Formula & Space group & Case & Method & Remark & Result & observed \\
\hline
N3 Ta2 W1 & #155 & - & DFT-LDA & - & lowest zone-centre optic mode frequency (negative when imaginary) 178.4 cm^-1 & - \\
zincblende InP & - & +3% biaxial strain in the (001) plane & RPBE & - & average volume per atom 28.0 Å³ per atom & unstrained InP (F-43m): volume = 25.41 Å³/atom (diffraction) \\
Cd1 Hg1 S4 Zn2 & #156 & - & MACE-MPA-0 (machine-learned potential) & without LO-TO splitting & ω_max(Γ) 311 cm^-1 & - \\
Ni1 Pt1 Sn2 Zr2 & #160 & -3% uniaxial strain along [1-100] & DFT (PBE) & doubtful & effective mass of electrons 0.96 m₀ & - \\
Ga2 La1 & #191 & - & DFT (PBE) & - & D(E) averaged from about 0.2 eV below to about 0.2 eV above E_F 0.541 states/eV per atom; Fermi velocity averaged over the Fermi surface 4.792 10⁵ m/s & - \\
CoAgCu2 & P4/mmm & at 5 GPa & DFT (PBE) & - & dilatation ΔV/V -3.459 % & - \\
Br1 Ga1 S1 & - & two-dimensional crystal, +1% biaxial strain in its plane & DFT (PBEsol) & - & E_vac − E_VBM 6.41 eV & - \\
H1 I1 Ni1 & #194 & -1.5% uniaxial strain along [0001] & DFT (PBE) & doubtful & D(E) averaged from about 0.2 eV below to about 0.2 eV above E_F 0.468 states/eV per atom & - \\
rutile TiO2 & - & +0.75% biaxial strain in the (100) plane & GFN1-xTB (tight binding) & - & energy relative to the unstrained structure 0.838 meV per atom; average in-plane stress (σ_xx + σ_yy)/2 (tensile > 0) 1.934 GPa & - \\
CuGaW2O8 & P2 & -3.6% uniaxial strain along [001] & r2SCAN+D3(BJ) & - & average volume per atom 10.5 Å³ per atom & - \\
ordered CdS0.5Se0.5 & #156 & P3m1 order with 38% unlike pairs & vdW-DF-C09 & doubtful: it includes the strain energy of another functional's geometry & relative energy taking the P3m1 atomic ordering with 25% unlike-species pairs as zero 0.146 meV per atom & - \\
Cl6 Cs2 Na1 Y1 & #225 & - & GLLB-SC & - & theoretical minimum vertical band gap 8.720 eV & - \\